chalcopyrite CaGeN2
functional: r²SCAN
shear modulus of elasticity: 55 GPa
E: 144 GPa

IrAg8Ge8Si7P24 in Cm
functional: r²SCAN
magnetization M: 0.00 μ_B/atom

CdAs2O6 in P-31m, (10-11)-oriented surface, on: cation
functional: r²SCAN
energy change upon CO adsorption on a metal or metalloid ion: -0.54 eV
energy change upon H2O adsorption on a metal or metalloid ion: -1.24 eV
cation-site adsorption energy of CO relative to that of H2O: 0.70 eV

NdZn11 in I41/amd
functional: r²SCAN
mean atomic volume: 15.5 Å³/atom
experimental value: volume = 16.07 Å³/atom (diffraction)

CuPt-ordered Ga0.5Al0.5As
functional: HSE
theoretical band-gap energy: 1.69 eV

BiGeTe3 in R-3
functional: HSE
theoretical minimum direct energy gap: 1.21 eV
theoretical Eg (with SOC): 0.53 eV
theoretical density: 6.04 g cm⁻³
formation energy with respect to competing phases: -31 meV per atom

V5Mo4Al in P4/mmm
functional: r²SCAN
remark: 58% if the elements aren't told apart
dominant facet family's share of the equilibrium crystal shape (ECS) area: 30 %

ZrNi2Rh in Cmcm
functional: r²SCAN
shear modulus of elasticity: 77 GPa
E: 205 GPa

AgIn3Sb2Te2 in P-4m2, interstitial H atom
functional: r2SCAN+rVV10, against HSE06's band edges
formation energy of interstitial H⁺ with the Fermi level at the valence band maximum: 1.26 eV

Ti2TaTl in P4/mmm
functional: r²SCAN
bulk modulus B: 120 GPa

Ag16PdSn7Te16Se8 in Pm
functional: r2SCAN+rVV10
E_form: -0.13 eV/atom

NaInO2 in R-3m
functional: HSE
mean atomic volume: 12.4 Å³/atom

HoNiGe2 in Cmcm
functional: r²SCAN
elongation of the equilibrium crystal shape: 1.23
flatness of the equilibrium crystal shape: 1.05
dominant facet family's share of the equilibrium crystal shape (ECS) area: 52 %
Wulff-averaged surface energy: 1.14 J m⁻²
formation energy ΔEf for a 5 nm crystallite: -0.580 eV/atom
Wulff crystal sphericity: 0.94

NbW4 in R-3m, (12-35)-oriented surface
functional: r²SCAN
electron work function: 4.13 eV

K2ZrTe3 in P21/m, (11-2)-oriented surface
functional: r²SCAN
surface energy σ: 0.19 J m⁻²

ZnBeTe2 in P-4m2, (112)-oriented surface
functional: r2SCAN+rVV10
surface energy σ: 0.49 J m⁻²